## VSi2 (I4/mmm, tetragonal)
TPSS results
mean atomic volume: 13 Å³/atom
experiment: VSi2 (P6422): volume = 12.82 Å³/atom (diffraction)

## TiHf2S6 (C2/m, monoclinic), (001) biaxial strain, ε = +2%
PBE+D3(BJ) results
mean atomic volume: 21 Å³/atom

## Zn4ScNaP4 (P2/m, monoclinic)
LDA results
mean atomic volume: 17 Å³/atom

## ZrW3Se8 (Pmm2, orthorhombic)
GFN1-xTB (tight binding) results
mean atomic volume: 20 Å³/atom

## ordered SnS0.25Se1.25Te0.5 (P3m1, trigonal), (0001) biaxial strain, ε = +2%
PBE+D3(BJ) results
mean atomic volume: 27 Å³/atom

## Ta2Nb3N5 (C2/m), at 4 GPa
PET-OMat-S (machine-learned potential) results
mean atomic volume: 11 Å³/atom

## HfBaSb2S2 (P4mm, tetragonal)
PBE results
mean atomic volume: 26 Å³/atom

## Si4C3Ge (Pmm2), at 4 GPa
LDA results
mean atomic volume: 13 Å³/atom